Computed values

Formula & Symmetry & System & measured & Method & Remark & Result \\
\hline
4H-Au & - & +1.5% [0001] uniaxial strain, lateral dimensions fixed & - & TPSS & doubtful: the k-mesh, or the interpolation on it, may be too coarse & electronic DOS in a window of about ±0.2 eV centered on the Fermi energy 0.292 states/eV per atom \\
HfCoPdSi2 & Cmme & - & - & DFT-PBEsol & - & electronic DOS in a window of about ±0.2 eV centered on the Fermi energy 0.580 states/eV per atom \\
Mg3Ir & P63/mmc & +4.5% biaxial strain in the (0001) plane & - & DFT-PBEsol & - & electronic DOS in a window of about ±0.2 eV centered on the Fermi energy 0.384 states/eV per atom; energy difference ΔE with respect to the unstrained lattice 41.86 meV atom⁻¹; mean in-plane stress σ∥ (positive = tensile) 7.364 GPa \\
Sn₂Ag₂Ni₃Pd & Pm & under biaxial strain of -0.75% in the (010) plane & - & DFT-PBE & - & electronic DOS in a window of about ±0.2 eV centered on the Fermi energy 0.595 states/eV per atom; energy difference ΔE with respect to the unstrained lattice 0.959 meV atom⁻¹; mean in-plane stress σ∥ (positive = tensile) -1.184 GPa \\
NaZnO4 & P2/m & +1.5% uniaxial strain along [010], other dimensions held & - & DFT (LDA) & - & electronic DOS in a window of about ±0.2 eV centered on the Fermi energy 0.734 states/eV per atom; energy difference ΔE with respect to the unstrained lattice 1.119 meV atom⁻¹; tension-positive uniaxial stress 1.907 GPa \\
MoRu3 & Imm2 & +0.75% uniaxial strain along [001] & - & LAK & - & electronic DOS in a window of about ±0.2 eV centered on the Fermi energy 0.810 states/eV per atom; ⟨vF⟩ 5.123 10⁵ m/s \\
InGaAs2 & R-3m & - & - & DFT-PBEsol & - & electronic DOS in a window of about ±0.2 eV centered on the Fermi energy 0.536 states/eV per atom; polarization-averaged intraband plasma energy 7.499 eV; ab-plane unscreened plasma frequency 7.486 eV; bare c-axis plasma frequency ωp,c 7.525 eV; ⟨ρλ⟩ (orientational average) 8.374 10⁻¹⁶ Ω m²; basal-plane ρλ 8.344 10⁻¹⁶ Ω m² \\
hcp Co & P63/mmc & - & ordered moment 1.71 μB (powder, for Co) & DFT-PBEsol & - & electronic DOS in a window of about ±0.2 eV centered on the Fermi energy 0.845 states/eV per atom; spin polarization around the Fermi energy -61.28 %; largest atomic spin magnetic moment 1.645 μB \\